Calculated properties

Compound & Space group & Case & Method & Remark & Result & expt. \\
\hline
NiPd3InBi & P3m1 & - & HSEsol & - & density of states within about 0.2 eV of the Fermi level 0.409 states/eV per atom & - \\
tetragonal Pd$_5$Pt$_4$ & I4/mmm, #139 & at a pressure of 4 GPa & r2SCAN & - & volume 15.0 Å³ per atom & - \\
MAX-phase CGaMo$_2$ & - & +1.5% [11-20] uniaxial strain & r2SCAN+rVV10 & - & calculated band gap 0.00 eV & unstrained CGaMo2 (P63/mmc): band gap = 0 eV (a metal, no gap) \\
rhombohedral Ba$_3$FeO$_8$Ru & R3m, #160 & - & MS0 & - & density of states within about 0.4 eV of the Fermi level 0.419 states/eV per atom; spin polarisation near the Fermi level -70.00 %; largest spin moment on one atom 0.878 μB & - \\
hexagonal N$_8$Pb$_3$Si$_3$ & P-6, #174 & biaxially strained by -1.6% in the (0001) plane & PET-MAD-S 1.6 (machine-learned potential) & - & energy relative to the unstrained cell 4.972 meV/atom; mean in-plane stress, positive in tension -3.775 GPa & - \\
cubic BaKP & F-43m, #216 & biaxially strained by -1.2% in the (110) plane & LDA & - & volume 33.8 Å³ per atom & - \\
trigonal Ba$_2$GaO$_8$Sc$_3$ & P3, #143 & - & r2SCAN & - & mean electron mass 0.51 electron masses & - \\
orthorhombic CrRu$_2$Y$_2$ & Immm, #71 & - & r2SCAN & - & bulk modulus 129 GPa & - \\
hexagonal Cl$_3$CoCs & P6$_3$/mmc, #194 & +2.25% (0001) biaxial strain, out-of-plane dimension fixed & r2SCAN & - & net moment 0.60 μB per atom & - \\
CdSr2IrO5 & Immm & - & SevenNet-0 (machine-learned potential) & - & lowest optical phonon at the zone centre (negative if imaginary) -113.1 cm⁻¹ & - \\
monoclinic NiPtTi$_2$ & P2$_1$/m, #11 & - & mBEEF & - & calculated band gap 0.00 eV & - \\
Cd6SSeTe4 & No. 8 & - & PBEsol & - & lowest optical phonon at the zone centre (negative if imaginary) 24.37 cm⁻¹ & - \\
orthorhombic Mo$_2$PtRh & Cmmm, #65 & - & TPSS & doubtful: it includes the strain energy of another functional's geometry & energy of formation -0.24 eV per atom & - \\
orthorhombic CoMn$_5$Pt$_6$ & Cmmm, #65 & - & PET-OMat-S (machine-learned potential) & - & shear modulus (Hill average) 73.17 GPa; Young's modulus (Hill average) 188.3 GPa; Poisson's ratio (Hill average) 0.287; longitudinal speed of sound in a polycrystal 4.149 km/s; transverse speed of sound in a polycrystal 2.267 km/s; elastic Debye temperature 307.8 K & - \\
In3Al2P5 & C2/m & +2.4% biaxial strain in the (001) plane & PBEsol & - & volume 19.1 Å³ per atom & - \\
tetragonal Al$_2$PSb & I-42d, #122 & -2.4% [100] uniaxial strain & PBEsol & - & mean electron mass 0.33 electron masses & - \\